First-principles data

Task: estimate the DFT-r2SCAN result for Pt3RhMg4 (space group I4/mmm).
Answer: shear modulus of elasticity 57.3 GPa, tensile modulus 150 GPa, Poisson ratio 0.31, density ρ 10.8 g/cm³, bulk modulus of elasticity 134 GPa and universal anisotropy index (5G_V/GR + KV/KR − 6) 1.9

Task: estimate the DFT-r2SCAN result for Ca14Si19 (space group R-3c).
Answer: shear modulus of elasticity 41.9 GPa, tensile modulus 102 GPa, Poisson ratio 0.22, density ρ 2.46 g/cm³, bulk modulus of elasticity 61.0 GPa and universal anisotropy index (5G_V/GR + KV/KR − 6) 0.10

Q: What does DFT-r2SCAN give for Zn10MgSc (space group Pmmm)?
A: The shear modulus of elasticity is 49.3 GPa, the tensile modulus is 124 GPa, the Poisson ratio is 0.26, the density ρ is 6.36 g/cm³, the bulk modulus of elasticity is 87.0 GPa and the universal anisotropy index (5G_V/GR + KV/KR − 6) is 0.25.

Task: estimate the DFT-r2SCAN result for MgSc2S3 (space group P-3m1).
Answer: shear modulus of elasticity 53.4 GPa, tensile modulus 135 GPa, Poisson ratio 0.26, density ρ 3.28 g/cm³, bulk modulus of elasticity 95.1 GPa and universal anisotropy index (5G_V/GR + KV/KR − 6) 0.64

Q: What does r2SCAN+U give for W2Y5O12 (space group C2/m)?
A: The shear modulus of elasticity is 78.9 GPa, the tensile modulus is 206 GPa, the Poisson ratio is 0.30, the density ρ is 6.63 g/cm³, the bulk modulus of elasticity is 173 GPa and the universal anisotropy index (5G_V/GR + KV/KR − 6) is 0.34.

Task: estimate the DFT-r2SCAN result for Pd6MnNb (space group P4/mmm).
Answer: shear modulus of elasticity 82.6 GPa, tensile modulus 215 GPa, Poisson ratio 0.30, density ρ 10.8 g/cm³, bulk modulus of elasticity 183 GPa and universal anisotropy index (5G_V/GR + KV/KR − 6) 0.50

Task: estimate the DFT-r2SCAN result for TaP (space group I41md).
Answer: shear modulus of elasticity 128 GPa, tensile modulus 320 GPa, Poisson ratio 0.25, density ρ 11.2 g/cm³, bulk modulus of elasticity 213 GPa and universal anisotropy index (5G_V/GR + KV/KR − 6) 0.34
When it is measured, the density is 11.143 g/cm³ (X-ray) and the bulk modulus is 225 GPa (synchrotron XRD in a diamond anvil cell).

Q: What does DFT-r2SCAN give for Zr4AuAs (space group P4/mcc)?
A: The shear modulus of elasticity is 59.1 GPa, the tensile modulus is 154 GPa, the Poisson ratio is 0.30, the density ρ is 8.60 g/cm³, the bulk modulus of elasticity is 129 GPa and the universal anisotropy index (5G_V/GR + KV/KR − 6) is 0.28.